Computed values

crystal	symmetry	system	method	remark	result	measured
In2O3	Pnma	-	LDA (VWN)	doubtful: the gap is so narrow that the bands may be crossed or inverted	computed energy band gap 0.08 eV	In2O3 (phase not stated): optical gap 3.7 eV (direct)
LaRu2P2	I4/mmm	+2.4% biaxial strain in the (110) plane, other dimensions held	PBE	-	density of states within about 0.2 eV of the Fermi energy 0.576 states/eV per atom; energy difference ΔE with respect to the unstrained lattice 16.62 meV atom⁻¹; ⟨σ_∥⟩ (tension positive) 6.128 GPa	-
Pb3C2Ge	Cm	-	PET-OMat-S (machine-learned potential)	-	heat of formation 1.13 eV atom⁻¹	-
BiCs3	Fm-3m	pressure: 2 GPa	PBE+D3(BJ)	-	polycrystalline shear modulus in the Voigt-Reuss-Hill approximation 7.29 GPa; VRH Young's modulus 19.36 GPa; single-crystal elastic constant C11 21.21 GPa; single-crystal elastic constant C12 17.42 GPa; single-crystal elastic constant C44 16.33 GPa	-
In2O7Si2	C2/m	[100] axis strained uniaxially by +1.2%	PBEsol	-	electron effective mass 0.35 m0	-
CdCoO2	P-4m2	-	SevenNet-l3i5 (machine-learned potential)	not the ground state	bulk modulus B 94 GPa	-
TeBr2	P42/mnm	-	PBEsol+D3(BJ)	-	harmonic mean of the directional hole effective masses 0.853 m0	-
Pt	Fm-3m	-	SevenNet-0 (machine-learned potential)	-	bulk modulus B 251 GPa	bulk modulus 278.3 GPa (298 K, isothermal)
As7La2Ni9V3	P-6	-	PBE	-	atomic volume 14.6 Å³ per atom	-
SZr3	R-3c	-	r²SCAN	-	electronic density of states at the Fermi level N(E_F) 0.547 states/eV per atom	-
InGaSe2	-	sheet, on the lattice of InGaS2	PBE0@PBE	-	computed energy band gap 3.15 eV	-
HfN4Nb2Ti	P2/m	-	rev-vdW-DF2	-	computed energy band gap 0.00 eV	-
C4DyLaRu6	P6/mmm	under biaxial strain of +3.6% in the (11-20) plane, other dimensions fixed	r²SCAN	-	density of states within about 0.4 eV of the Fermi energy 0.586 states/eV per atom; spin polarization P close to the Fermi level -28.70 %; largest local spin magnetic moment μ_spin 4.833 μB	-
O8TiZr3	P-4m2	pressure: 10 GPa	PBEsol	-	atomic volume 10.2 Å³ per atom	-
Ge7Sn	P3m1	-	SevenNet-0 (machine-learned potential)	-	frequency of the lowest Γ-point optical mode (negative values denote imaginary frequencies) 26.36 cm^-1	-
GeLi4Se6Si	Cm	-	HSEsol	-	computed energy band gap 2.41 eV	-
WMoS2Se2	P3m1	+2% uniaxial strain along [11-20]	GFN1-xTB (tight binding)	-	atomic volume 18.4 Å³ per atom	-
Ge5N8Si	I-4	under biaxial strain of +2% in the (001) plane, other dimensions fixed	PBEsol	-	energy difference ΔE with respect to the unstrained lattice 11.88 meV atom⁻¹; ⟨σ_∥⟩ (tension positive) 8.418 GPa	-
La2LuO6Y	P2_1/c	(001) plane strained biaxially by +1%	PBE	-	atomic volume 15.2 Å³ per atom	-
Pb2BiTaO6	Pmm2	-	r2SCAN+rVV10	-	atomic volume 16.5 Å³ per atom	-
GeNiPt3Si3	Pm	-	r²SCAN	-	density of states within about 0.2 eV of the Fermi energy 0.272 states/eV per atom	-
GeSiSn2	R3m	-	PBEsol	-	density of states within about 0.2 eV of the Fermi energy 0.188 states/eV per atom; Fermi velocity averaged over the Fermi surface 4.949 10⁵ m/s	-
C2N5Nb6W	P3m1	-	PBE	doubtful: it includes the strain energy of another functional's geometry	heat of formation -0.79 eV atom⁻¹	-
WNb2	P-3m1	-0.5% biaxial strain in the (0001) plane	PBE	-	perpendicular strain ε_⊥ along the (0001) normal 0.761 %	-
4H-Ag	P6_3/mmc	[1-100] axis strained uniaxially by -0.75%	PBEsol	-	atomic volume 16.6 Å³ per atom	unstrained Ag (P63/mmc): volume 18.04 Å³/atom (diffraction)
CrHfN3Ti	P3m1	(0001) plane strained biaxially by -1%	PBE	-	net magnetic moment μ 0.35 μB/atom	-
AsGa2P	Cm	-	PBEsol+D3(BJ)	-	computed energy band gap 0.80 eV	AsGa2P (alloy, F-43m): band gap 2.0 eV (300 K)
Mo2Se3Te5Zr2	-	isolated sheet	PBEsol	-	density of states within about 0.2 eV of the Fermi energy 0.680 states/eV per atom	-
Co4MoTi	F-43m	-	SevenNet-l3i5 (machine-learned potential)	-	bulk modulus B 249 GPa	-
HfN6Nb2V3	P3m1	[11-20] axis strained uniaxially by +1%	PBE	-	atomic volume 9.9 Å³ per atom	-
As2GaIn	P-4m2	lattice parameters set to InGaSb2 values	LDA (VWN)	-	computed energy band gap 0.00 eV	Ga0.5In0.5As (alloy): band gap 0.8 eV (polycrystal, 100 K, direct, n = 5e16 to 2.5e18 cm-3, photoconductivity)
CsGe2I6Rb	Pm	-	PBE0	-	computed E_g^dir 3.725 eV	-